Computed values

Within MACE-MPA-0 (machine-learned potential), As substituting for Ge in GeSi11 (R3) (1 in 4) is found to have a substitution energy of 0.08 eV.
A (11-20) slab of CoCuSn2 (P-6m2) (10.0 Å thick film) was studied in r²SCAN, where its total magnetic moment per atom equals 0.34 μB/atom.
Within PET-MAD-S 1.6 (machine-learned potential), PtTe5 (Cmmm) is found to have a volume per atom of 31.4 A^3/atom.
MnIrSn (F-43m) was studied in optB88-vdW, where its density of states N(E) averaged over approximately E_F ± 0.4 eV equals 0.872 states/eV per atom, its spin polarization near E_F equals -34.81 % and its maximum local spin moment equals 3.491 μ_B.
Within N12, Te substituting for As (Te_As) (site 7 of 7) in In5Ga2As7 (P1) (1 out of 14) (remark: doubtful) is found to have a substitution energy of 0.36 eV.
A (11-20) slab of Ag3Cu2Al3 (P3m1) (4.3 Å thick film) was studied in HSE (remark: doubtful: it includes the strain energy of another functional's geometry), where its surface energy γ equals 1.00 J/m2.
Within PET-OMat-S (machine-learned potential), the (100) surface of La3Pt3Ni (Imm2) (8.1 Å film) is found to have a surface energy γ of 0.90 J/m2.
Within r²SCAN, a (100) slab of TaNb6Mo2 (C2/m) (9.7 Å thick film) is found to have a mean nearest-neighbor separation of 2.706 angstrom, a film thickness t from the outermost nuclear positions of 8.179 angstrom and a shortest interatomic distance of 2.615 angstrom.
La6RuTe5 (C2/m) was studied in SCAN+rVV10, where its density of states N(E) averaged over approximately E_F ± 0.4 eV equals 0.666 states/eV per atom.
Ba2Cu3NiP8 (P-4m2) was studied in DFT-LDA (remark: doubtful: it includes the strain energy of another functional's geometry), where its formation enthalpy equals -0.56 eV per atom.
A (010) slab of Sr2PdGe2 (C2/m) (6.6 Å thick film) was studied in r²SCAN, where its density of states N(E) averaged over approximately E_F ± 0.2 eV equals 0.563 states/eV per atom.
Within GGA-PBEsol, FrRbMnF6 (F-43m) is found to have a total magnetic moment per atom of 0.33 μB/atom.
Within r²SCAN, Sn substituting for Al (Sn_Al) in full-Heusler TiMn2Al (1 out of 8) (remark: doubtful) is found to have a substitution energy of 0.36 eV.
Within HSE, Zr3N2 (R3m) (remark: doubtful: it includes the strain energy of another functional's geometry) is found to have a formation enthalpy of -1.45 eV per atom.
The (0001) surface of Ir3Al4 (R-3m) (6.7 Å film) was studied in DFT-LDA, where its density of states N(E) averaged over approximately E_F ± 0.2 eV equals 0.410 states/eV per atom.
A neutral Rh-on-Ce antisite defect (Rh_Ce) in Ce4Rh12Si (Im-3m) (calculated in a cell of 34 atoms) was studied in MVS, where its density of states N(E) averaged over approximately E_F ± 0.4 eV equals 1.032 states/eV per atom.
A neutral missing H atom (v_H) in Cs2PdH2 (Pnnm) (30 atoms per supercell, pure elements as reference) was studied in BLYP (remark: doubtful: it includes the strain energy of another functional's geometry), where its formation energy equals 1.53 eV.
Within DFT-LDA, a (10-10) slab of BaCu2In (P63/mmc) (11.7 Å thick film) is found to have a WF of 3.08 eV.
Within OFR2, Cd substituting for Mg (Cd_Mg) in CaMgIn (I4/mmm) (1 out of 10) is found to have a density of states N(E) averaged over approximately E_F ± 0.4 eV of 0.597 states/eV per atom.
The (10-10) surface of ThPtAl (P-62m) (12.5 Å film) was studied in r²SCAN, where its mean nearest-neighbor separation equals 2.769 angstrom, its film thickness t from the outermost nuclear positions equals 11.35 angstrom and its shortest interatomic distance equals 2.599 angstrom.
A (101) slab of Ti2WSi2 (P4/mbm) (10.6 Å thick film) was studied in vdW-DF-cx, where its WF equals 3.74 eV.
Within HSE, the (100) surface of YbCu2Si2 (I4/mmm) (7.8 Å film) is found to have a computed band-gap energy of 0.00 eV. When bulk YbCu2Si2 (I4/mmm) is measured, the band gap is 0 eV (a metal, no gap).
A (110) slab of TiMo8 (I4/mmm) (13.3 Å thick film) was studied in HISS (remark: doubtful), where its density of states N(E) averaged over approximately E_F ± 0.2 eV equals 0.470 states/eV per atom.
Within PET-OMat-S (machine-learned potential), a (11-20) slab of Ti4AlSiC2 (P-6m2) (6.1 Å thick film) is found to have a surface energy γ of 2.22 J/m2.
Within HSE, a (11-20) slab of Ga4NP2Sb (P3m1) (3.8 Å thick film) is found to have a computed band-gap energy of 2.56 eV.
Within PET-OMat-S (machine-learned potential), Ti substituting for Cr (Ti_Cr) in CrGaSe3 (Cc) (1 out of 6) (remark: doubtful: it includes the strain energy of another functional's geometry) is found to have a substitution energy of -1.27 eV.
Within GGA-PBEsol, a (010) slab of SrAgAl2Si (Imm2) (8.8 Å thick film) is found to have a surface energy γ of 0.99 J/m2.
Within r²SCAN, a (110) slab of Sc4ZrRh5 (P4/mmm) (9.0 Å thick film) is found to have a WF of 4.05 eV.
RaSr3S4 (Cmmm) was studied in GAM, where its static dielectric constant equals 14.5.
Zn substituting for Ag (Zn_Ag) in Co2AgAl (P-6m2) (1 out of 9) was studied in r²SCAN (remark: doubtful: it includes the strain energy of another functional's geometry), where its substitution energy equals -0.80 eV.
Within GGA-PBEsol, the (110) surface of Ti5S4 (I4/m) (13.2 Å film) is found to have a WF of 3.58 eV.
Within vdW-DF2, a (001) slab of YRu4P2 (P42/mnm) (9.4 Å thick film) (remark: doubtful: it includes the strain energy of another functional's geometry) is found to have a surface energy γ of 1.68 J/m2.